DFT results

At the LDA level, ordered Hf0.5Zr0.5NiSn (space group R3m) shows a bulk modulus of 147 GPa. According to r2SCAN, CoTa2O6 (001) (space group P42/mnm) (slab thickness = 9.0 Å) has a surface energy of 2.3 J/m². At the PET-OMat-S (machine-learned potential) level, HfTaZr2Ti4Si8 (space group Cm) shows a volume of 16 Å³ per atom. At the r2SCAN level, CdNiSe2 (space group R3m) shows a computed band gap of 0.0 eV. At the rev-vdW-DF2 level, a sheet of α-GeSe (space group Pnma) (4 layers) shows an ionization energy of 4.7 eV. Measurements on GeSe (orthorhombic (GeS-type, Pnma)) find an ionisation energy of 5.47 eV (photoemission). At the rigid-ion Morse (force field) level, the (100) surface of Mg5ZnO6 (space group C2/m) (19.0 Å film) shows a surface energy of 1.1 J/m². At the PBEsol level, TiNiGe (100) (space group Pnma) (slab thickness = 6.2 Å) shows a work function of 3.0 eV. According to MACE-MPA-0 (machine-learned potential), NbW2Mo2 (space group Fmmm) (remark: without LO-TO splitting) has a highest zone-center phonon of 237 cm⁻¹.